According to HSE06, tetragonal SrTa2Pt2 (I4/mmm, tetragonal) (remark: doubtful: it includes the strain energy of another functional's geometry) has a formation energy of -0.40 eV per atom.

At the N12 level, tetragonal Hf2Ge2SeS (P4mm, tetragonal) shows a formation energy of -1.03 eV per atom.

At the PET-MAD-S 1.6 (machine-learned potential) level, tetragonal Al4La (I4/mmm, tetragonal) shows a formation energy of -0.22 eV per atom. When Al4La (phase not stated) is measured, the formation enthalpy is -42.2 kcal/mol (298 K).

According to PET-OMAD-S (machine-learned potential), hexagonal Sc3AgAl3Ge2 (P-62m, hexagonal) has a formation energy of -0.62 eV per atom.

According to HSE06, tetragonal Pt5Sn2 (P4/mmm, tetragonal) (remark: doubtful: it includes the strain energy of another functional's geometry) has a formation energy of -0.53 eV per atom.

At the RPA@PBEsol level, L12 Ni3Co (remark: doubtful: it includes the strain energy of another functional's geometry) shows a formation energy of 0.01 eV per atom.

At the HSE06 level, MgLaAlPb2 (P3m1) shows a formation energy of -0.35 eV per atom.

According to PBEsol, CaZrHf2O7 (C2) has a formation energy of -3.36 eV per atom.

At the PBEsol level, SrBiAs (Cmcm) shows a formation energy of -0.71 eV per atom.

According to optB88-vdW, trigonal Ca2SnTe3 (P-3m1, trigonal) has a formation energy of -1.31 eV per atom.

At the r²SCAN+rVV10 level, trigonal VSnS2Se2 (P-3m1, trigonal) shows a formation energy of -0.68 eV per atom.

According to r2SCAN, hexagonal Mo4GaGeC2 (P-6m2, hexagonal) has a formation energy of -0.12 eV per atom.

At the PET-OMat-S (machine-learned potential) level, orthorhombic HfPd (Cmcm, orthorhombic) shows a formation energy of -0.68 eV per atom. In experiments on HfPd (Cmcm), the formation enthalpy is -134.8 kJ/mol (high-temperature mixing calorimetry at 1400 K).

At the HSE06+D3(BJ) level, monoclinic In3GaTe2SeS (Cm, monoclinic) shows a formation energy of -0.48 eV per atom.

At the r2SCAN level, In2AlGaNSb3 (Pmm2) shows a formation energy of -0.01 eV per atom.

According to r2SCAN, hexagonal HfCuNiAl (P63mc, hexagonal) has a formation energy of -0.51 eV per atom.

According to TM, cubic TaCu3 (Fm-3m, cubic) has a formation energy of 0.12 eV per atom.

At the r²SCAN+D3(BJ)-ATM level, RbCa2TaO5 (Immm) (remark: doubtful: it includes the strain energy of another functional's geometry) shows a formation energy of -3.08 eV per atom.

At the PBEsol+D3(BJ) level, tetragonal Cd3SSe2 (I-4m2, tetragonal) shows a formation energy of -0.54 eV per atom.

At the PET-OMAD-S (machine-learned potential) level, trigonal YLa (P-3m1, trigonal) shows a formation energy of 0.04 eV per atom.

At the r²SCAN-L level, CaNbB4 (P6/mmm) shows a formation energy of -0.56 eV per atom.

At the TM level, tetragonal BaAu2P2 (I4/mmm, tetragonal) (remark: doubtful: it includes the strain energy of another functional's geometry) shows a formation energy of -0.44 eV per atom.

At the SCAN+rVV10 level, hexagonal LiHf4InC2 (P-6m2, hexagonal) (remark: doubtful: it includes the strain energy of another functional's geometry) shows a formation energy of -0.62 eV per atom.

At the r2SCAN level, TaCrIr10 (C2/m) shows a formation energy of -0.29 eV per atom.

At the r2SCAN level, tetragonal RuCo2Si3 (P4/mmm, tetragonal) (remark: doubtful: it includes the strain energy of another functional's geometry) shows a formation energy of -0.39 eV per atom.

According to LDA, monoclinic La4S2TeSeH4 (C2/m, monoclinic) has a formation energy of -1.64 eV per atom.

At the SevenNet-0 (machine-learned potential) level, hexagonal BaPdO3 (P6322, hexagonal) shows a formation energy of -1.40 eV per atom.

According to LDA, tetragonal Ba2Zn2OSe2F2 (I4/mmm, tetragonal) has a formation energy of -2.43 eV per atom.

At the PET-MAD-S 1.6 (machine-learned potential) level, stannite Ag2ZnGeS4 shows a formation energy of -0.49 eV per atom. Experiment gives Ag2ZnGeS4 (phase not stated) a formation enthalpy of -449.2 kJ/mol, or -0.582 eV/atom (298 K).

According to PET-MAD-S 1.6 (machine-learned potential), trigonal Hg6SSeTe4 (P3m1, trigonal) has a formation energy of -0.20 eV per atom.

At the r2SCAN level, orthorhombic Li4CuNCl2 (Immm, orthorhombic) shows a formation energy of -1.19 eV per atom.

According to r2SCAN, chalcopyrite CdSiAs2 has a formation energy of -0.21 eV per atom. Experiment gives it a formation enthalpy of -74.5 kJ/mol.